Simulation summary

Q: What does DFT-PBEsol give for nickeline (NiAs) (initial space group P63/mmc) (remark: doubtful)?
A: The mean Fermi velocity is 5.227 10⁵ m/s.

Q: What does DFT-PBEsol give for WSi2 (space group P6/mmm) (remark: doubtful)?
A: The mean Fermi velocity is 7.482 10⁵ m/s.

Task: estimate the DFT-r2SCAN result for IrAg3 (space group Pmm2) (constrained to the CoAg3 lattice) (remark: doubtful).
Answer: mean Fermi velocity 3.945 10⁵ m/s

Task: estimate the rSCAN result for CaGa (space group Cmcm) (remark: doubtful).
Answer: mean Fermi velocity 5.635 10⁵ m/s

Task: estimate the DFT-PBEsol result for SnSbCl (space group P3m1).
Answer: mean Fermi velocity 3.204 10⁵ m/s

Q: What does r²SCAN+SOC give for ZrTe (space group P-6m2) (biaxially strained by +1.5% in the (0001) plane, cell otherwise fixed)?
A: The mean Fermi velocity is 2.926 10⁵ m/s.

Task: estimate the DFT-PBEsol result for MnTe (space group P63/mmc) (ε_biax = -1% in the (0001) plane).
Answer: mean Fermi velocity 3.118 10⁵ m/s, largest spin moment on one atom 3.534 μB, energy relative to the unstrained cell 1.335 meV/atom and mean in-plane stress, positive in tension -0.721 GPa
When MnTe (P63/mmc) is measured, the ordered moment is 4.62 μB (for Mn, at 2 K, by neutron diffraction, on a single crystal).

Q: What does r²SCAN+rVV10 give for Ag2CuSn (space group P3m1) (at 2.5 GPa) (remark: doubtful)?
A: The mean Fermi velocity is 9.575 10⁵ m/s.

Task: estimate the DFT-PBE result for MoFeNi2 (space group P4/mmm) (remark: doubtful).
Answer: mean Fermi velocity 3.135 10⁵ m/s and spin polarisation near the Fermi level -22.94 %

Q: What does SCAN give for Ta2ZnSi (space group Pmmm) (remark: doubtful)?
A: The mean Fermi velocity is 6.240 10⁵ m/s.

Q: What does DFT (LDA) give for PtMn3 (space group Pm-3m) (remark: doubtful)?
A: The mean Fermi velocity is 2.934 10⁵ m/s.

Task: estimate the AM05 result for InAlNSb (space group P3m1) (remark: doubtful).
Answer: mean Fermi velocity 3.991 10⁵ m/s